r²SCAN run on Ni5SiB (P4/mmm), (111) slab finished: surface energy γ = 2.36 J/m2
HSE run on NbP (I41md) finished: calculated Eg = 0.00 eV; vs expt.: band gap 0 eV (a metal, no gap)